First-principles data

1. SnAlAgO4 (I-4, tetragonal): MACE-MPA-0 (machine-learned potential) lowest zone-centre optic mode frequency (negative when imaginary) 36.90 1/cm
2. MgVO3 (Cmcm), +2.4% biaxial strain in the (100) plane, other dimensions held: CAM-B3LYP computed electronic band gap 7.52 eV
3. Ga5Mn2 (P4/mbm, tetragonal): HSE06 total magnetic moment per atom 0.96 Bohr magnetons per atom [measured: saturation moment per atom 0.3871 μB (magnetisation measurement)]
4. BiNa2LaS4 (P-1, triclinic), ε_[001] = -1%, uniaxial: r2SCAN unit-cell edge length a 8.211 Å, cell parameter along the b axis 8.263 Å, lattice constant c 9.084 Å, ρ 4.429 g/cm^3, average distance from each atom to its closest neighbor 2.854 Å, shortest Na–neighbor distance in the first coordination shell 2.875 Å
5. AgCs5O2Te (P4/mmm, tetragonal): PBE0 average volume per atom 39.5 Å³/atom
6. O (P41212, tetragonal), at p = 2 GPa: rVV10 total magnetic moment per atom 1.00 Bohr magnetons per atom
7. SnBiS (C2/m), at 6 GPa: HSE06 near-Fermi-level density of states (DOS, window half-width ≈ 0.2 eV) 0.164 states/eV per atom
8. 3R-MoS2, sheared by +3% between the [1-100] and [0001] axes: rev-vdW-DF2 (remark: doubtful) CBM effective mass 0.65 m0 [measured: MoS2 (P63/mmc): electron mass 0.85 m_e (approximate, electron-doped surface layer, density of order 1e13 cm-2, ARPES)]
9. Au6Si (R-3m, rhombohedral): r2SCAN formation energy per atom 0.14 eV per atom
10. Al5N3As2 (R3m, rhombohedral): PBEsol (remark: doubtful: this method may have relaxed the cell to another structure than the given one) average volume per atom 14.1 Å³/atom
11. cubic PbCsBr3, ε_[110] = +1%, uniaxial: LDA average volume per atom 38.8 Å³/atom [measured: unstrained PbCsBr3 (Pm-3m): volume 40.45 Å³/atom (diffraction)]
12. PbGe4S2Te3 (Cm, monoclinic): mBEEF computed electronic band gap 0.37 eV
13. PdTcO4 (P21/c, monoclinic), -1.5% (001) biaxial strain: PBEsol near-Fermi-level density of states (DOS, window half-width ≈ 0.4 eV) 0.527 states/eV per atom, strain energy 4.376 meV per atom, average in-plane stress (tensile positive) -4.076 GPa
14. Au6InSb (Pmm2), +3% uniaxial strain along [100]: r2SCAN unit-cell edge length a 5.103 Å, cell parameter along the b axis 5.923 Å, lattice constant c 5.047 Å, ρ 15.44 g/cm^3, average distance from each atom to its closest neighbor 2.883 Å, shortest Sb–neighbor distance in the first coordination shell 2.865 Å
15. BaMoSe3 (Pm-3m): PBEsol formation energy per atom -0.87 eV per atom
16. Sn4CuAu2Co (P3m1, trigonal): r2SCAN formation energy per atom -0.04 eV per atom